hedenbergite (FeCaSi$_{2}$O$_{6}$)
functional: HSEsol
average volume per atom: 11.0 A^3/atom
measured: volume 11.27 Å³/atom (298 K, diffraction)

Ba2YCu3O7 (Pmmm)
functional: rev-vdW-DF2
shear modulus (isotropic average): 59.7 GPa
E (polycrystalline average): 154 GPa
Poisson's ratio of a randomly oriented polycrystal: 0.291
stiffness matrix element C11: 226 GPa
stiffness matrix element C12: 123 GPa
stiffness matrix element C13: 69.4 GPa
measured: shear modulus 63.1 GPa (corrected for porosity, extrapolated to 0 K, by ultrasonic pulse-echo measurement, on a polycrystal), Young's modulus 189 GPa (orthorhombic, 300 K, TSMG-textured, AFM force spectroscopy), Poisson's ratio 0.26 (nominal oxygen content)

Al$_{14}$Ca$_{12}$O$_{33}$ (I$\bar{4}$)
functional: MS2
a-axis length: 11.998 Å
cell parameter along the c axis: 11.902 Å

VCuRb$_{2}$S$_{4}$ (Fddd)
functional: HSE
calculated band-gap energy: 2.36 eV

Cu$_{2}$CsI$_{3}$ (Cmcm), on the r2SCAN+rVV10 structure
functional: mTASK
calculated min. direct gap: 3.51 eV

Ru$_{2}$Gd (P6$_{3}$/mmc)
functional: GGA-PBEsol
average volume per atom: 17.3 A^3/atom

Na$_{2}$O$_{2}$ (P$\bar{6}$2m)
functional: vdW-DF2
a-axis length: 6.266 Å
cell parameter along the c axis: 4.533 Å
measured: a = 6.22, c = 4.47 Å (hexagonal)

FeK$_{2}$Ge$_{3}$Se$_{8}$ (P2$_{1}$)
functional: r2SCAN+D3
remark: D3 may have made this false
enthalpy of formation: -0.66 eV atom⁻¹

Mo2N (I41/amd)
functional: vdW-DF2
spin moment per Mo atom: 0.00 μ_B

C40 NbSi$_{2}$
functional: SCAN
magnetization M: 0.00 μ_B/atom

rock-salt TaC (Fm-3m)
functional: optB88-vdW
shear modulus (isotropic average): 217 GPa
E (polycrystalline average): 533 GPa
Poisson's ratio of a randomly oriented polycrystal: 0.228
stiffness matrix element C11: 724 GPa
stiffness matrix element C12: 127 GPa
stiffness matrix element C13: 127 GPa
measured: shear modulus 220 GPa (B1, 300 K), Young's modulus 487 GPa (nanoindentation), Poisson's ratio 0.24 (face centered cubic), C11 595 GPa (B1, single crystal, ultrasonics), C12 150 GPa (B1, single crystal, neutron data)

MnHoO$_{3}$ (P6$_{3}$cm)
functional: PBE+U
remark: 4f moments left out
spin moment per Mn atom: 3.39 μ_B
measured: ordered moment 3.5 μB (hexagonal YMnO3 type, for Mn, neutron diffraction)